First-principles data

LaAl₂Ge₂ (P3̄m1, #164) by r2SCAN+rVV10 => mass density 5.04 g/cm^3, ΔE vs. competing phases -30 meV per atom, energy of cohesion 4.52 eV atom⁻¹, density of states at the Fermi energy 0.35 per eV per atom
CsNaS (P4/nmm, #129) by DD-r2SCANH with spin-orbit coupling => offset of the lowest direct gap above the band gap computed with DD-r²SCANH 0.11 eV
Li₁₅Cu₈Si₆ (P3̄, #147), wavelength: 633, thickness: 10 by r2SCAN => b* 18, C* 19, integrated solar absorptance A_sol of an optically flat surface 40 %, daylight transmittance at a film thickness of 10 nm 37 %, hyperbolic bandwidth 0.00 eV, absolute reflectance anisotropy between polarizations at 633 nm 7 points
LuFeB₄ (Cmmm, #65) by PBEsol, quasi-harmonic to first order => mean linear thermal expansivity at 300 K calculated with the PBEsol functional 6.0 ppm/°C, average linear thermal expansion coefficient from 300 to 1000 K calculated with PBEsol 7.9 ppm/°C, Grüneisen γ (PBEsol, 300 K) 1.37, isochoric thermal pressure coefficient at 300 K calculated with the PBEsol functional 4.14 MPa/K
TaOCl₃ (P4₂/mnm, #136) by r2SCAN => magnetic moment 0.00 μB per atom
TlSe-type TlInSe₂ by r2SCAN+rVV10 => minimum optical phonon frequency at q = 0 21 cm⁻¹, maximum zone-center phonon frequency with LO-TO splitting 235 cm⁻¹
RaPoO3 (R3c) by HSE06 => calculated lowest direct bandgap 3.03 eV, mass density 8.78 g/cm^3, ΔE vs. competing phases -44 meV per atom
Ra₂LaTaO₆ (C2/m, #12) by r2SCAN => pressure derivative of the highest zone-centre vibrational frequency 6.52 cm⁻¹ per GPa, mode Grüneisen parameter of the highest-frequency zone-center phonon 1.08, dω/dP of the highest Raman-active mode 6.52 cm⁻¹ per GPa, smallest zone-centre mode Grüneisen parameter γ_i (ω > 50 cm⁻¹) -0.40, B (hydrostatic compression) 130 GPa, highest zone-centre vibrational wavenumber excluding the longitudinal-optical (LO) shift 787 cm⁻¹
Y₂(CN₂)₃ (C2/m, #12) by r2SCAN, of the electrons alone => n_max − n_min 0.680, optical refractive index 2.056
InGaSe₂ (R3m, #160), gap: HSE06, wavelength: 821, thickness: 500 by r2SCAN with independent particles and HSE06's gap, at 821 nm (remark: on HSE06's gap) => refractive index at a wavelength of 821 nm 2.82, double refraction for 821 nm light 0.185
Sc₂NCl (R3̄m, #166) by r2SCAN => magnetic moment 0.00 μB per atom
ScHfZr2 (P-6m2) by PBE => magnetic moment 0.00 μB per atom
KGeIF₂ (P2₁/m, #11) by r2SCAN => ε_∞ (r2SCAN) 3.02
AlPN₂ (Pmn2₁, #31) by r2SCAN => atomic volume 12.9 Å³ per atom
rock-salt CuBr by HSE06 => atomic volume 19.8 Å³ per atom [lab value: CuBr (F-43m): volume = 23.09 Å³/atom (diffraction)]
Ca₂NCl (R3̄m, #166) by an optimally tuned hybrid => calculated band gap E_g 3.94 eV
bunsenite (NiO) by harmonic phonons (r2SCAN+U, with PBE+U's Born charges) => lowest optical phonon frequency at Γ from r2SCAN+U (negative if imaginary) 380 cm⁻¹, highest Γ-point phonon frequency without LO-TO splitting (r2SCAN+U) 395 cm⁻¹, wavenumber of the softest cell-doubling mode from r²SCAN+U (negative when imaginary) 182 cm⁻¹, largest imaginary phonon frequency (r2SCAN+U, reported as negative, 0 if none) 0 cm⁻¹, upper limit of the r²SCAN+U phonon spectrum 588 cm⁻¹, centroid of the r2SCAN+U phonon DOS 325 cm⁻¹ [lab value: highest zone-centre phonon = 399 cm⁻¹ (at room temperature, by infrared reflectivity, on a single crystal)]
GaAlO₃ (R3̄, #148) by an optimally tuned hybrid with spin-orbit coupling => calculated band gap E_g 7.31 eV [lab value: GaAlO3 (alloy, R-3c): band gap = 6.45 eV (film, XPS energy-loss onset)]
Bi₂AuGeSe₅ (P2/m, #10), gap: own, wavelength: 589, thickness: 500 by r2SCAN with spin-orbit coupling, by independent particles and with the shift to r2SCAN+rVV10's gap => absorption coefficient at 589 nm with SOC 57.76 per μm, upper limit of solar power conversion efficiency (PCE) for a 500 nm film with SOC included 3.6 %, high-frequency dielectric constant in the independent-particle approximation with spin-orbit coupling 27.08
BaMg₂IrH₈ (P3̄m1, #164) by r2SCAN+rVV10 => minimum principal-axis plasma energy ħω_p,min 2.93 eV, integrated solar absorptance A_sol of an optically flat surface 59 %, LSPR quality factor −ε′/ε″ (λ = 633 nm) 0.00, reflectance R at λ = 633 nm 3 %, daylight transmittance at a film thickness of 10 nm 94 %, absolute reflectance anisotropy between polarizations at 633 nm 1 points
In₃Te (Pm3̄m, #221) by r2SCAN+rVV10 => atomic volume 28.8 Å³ per atom
ferroelectric LiTaO3 (R3c), gap: G0W0 by the Bethe-Salpeter equation (on r2SCAN's bands, from G0W0's gap) => calculated first bright exciton energy (based on the G0W0 gap) 5.42 eV
KRhO2 (P63/mmc) by HSE06 => calculated band gap E_g 3.23 eV
Pb₃(CN₂)S₂ (C2/m, #12) by r2SCAN => high-frequency dielectric constant 8.60